How well do first-principles methods describe La7Ni3 (P63mc)?

Band gap: expt.: 0 eV (a metal, no gap) | calculated: DFT-LDA 0.00 eV; WC 0.00 eV; DFT (PBE) 0.00 eV; optB88-vdW 0.00 eV; optB86b-vdW 0.00 eV; r2SCAN meta-GGA 0.00 eV; DFT (PBEsol) 0.00 eV; AM05 0.00 eV
Lattice constant c: expt.: 6.475 Å (diffraction); 6.468 Å (polycrystal, 295 K, powder X-ray diffraction) | calculated: DFT (PBEsol) 6.32 Å; DFT (PBE) 6.486 Å
Lattice constant a: expt.: 10.14 Å (diffraction); 10.143 Å (polycrystal, 295 K, powder X-ray diffraction) | calculated: DFT (PBEsol) 9.885 Å; DFT (PBE) 10.11 Å